compound, space group, system, experiment, functional, remark, result
Al5P3N2, R3m, -, -, PBE, -, V/N 16.5 Å³/atom
CdGeSe2, No. 99, on the lattice of CdSnSe2, -, LDA, -, electronic density of states near the Fermi level (within about 0.2 eV) 0.251 states/eV per atom; mean Fermi velocity ⟨vF⟩ 4.431 10⁵ m/s
tetragonal BaTiO3, P4mm, at 4 GPa, -, PBE, -, enthalpy relative to the Pm-3m phase -4.96 meV per atom
W3Mn3B4, No. 38, +1% uniaxial strain along [001], -, MACE-MPA-0 (machine-learned potential), -, "energy relative to the unstrained structure 0.908 meV per atom; σ (uniaxial, tension positive) 2.861 GPa"
SiSn, R-3m, -, -, PBEsol, doubtful: it includes the strain energy of another functional's geometry, E_form 0.23 eV per atom
rodolicoite (FePO4), -, -, "FePO4 (Pnma): ordered moment = 4.15 μB (for Fe, at 2 K, by neutron diffraction, on a powder)", r²SCAN, not the ground state, maximum atom-resolved spin moment 3.791 μB
1T'-MoTe2, -, -, MoTe2 (P63/mmc): volume = 24.96 Å³/atom (diffraction), LDA, -, V/N 24.8 Å³/atom
MnCuHg2, No. 123, -, -, MACE-MPA-0 (machine-learned potential), -, bulk modulus B0 83 GPa